LAK run on KNaZn2F6 [Fm-3m, No. 225] (remark: doubtful) finished: orientationally averaged effective hole mass (harmonic average) = 1.163 mₑ
MACE-MPA-0 (machine-learned potential) run on Sn3Zr3P5N3 [P-6, No. 174] finished: V/N = 24.3 Å3/atom
DFT-PBEsol run on Ca2ZrTiO6 [P4/mmm, No. 123] finished: formation enthalpy = -3.16 eV/atom
RPBE run on TiSi2O6 [C2, No. 5], ε_biax = -0.75% in the (001) plane finished: V/N = 14.8 Å3/atom
GFN1-xTB (tight binding) run on orthorhombic nickel monosilicide [Pnma, No. 62] (remark: doubtful: it relaxed to a cell whose proportions differ from the given one's by over 8%) finished: V/N = 13.9 Å3/atom; vs measured: volume = 12.15 Å³/atom (diffraction)
DFT-PBE run on BiSbTe3 [Cc], at 0.5 GPa finished: V/N = 34.7 Å3/atom
LDA (VWN) run on HfSSe [C2/m, No. 12], shear strain of +3.6% between the [010] and [100] directions finished: calculated min. direct gap = 0.228 eV
LAK run on GaSbSTe2, 2D sheet (remark: doubtful) finished: electron affinity (EA) = 5.20 eV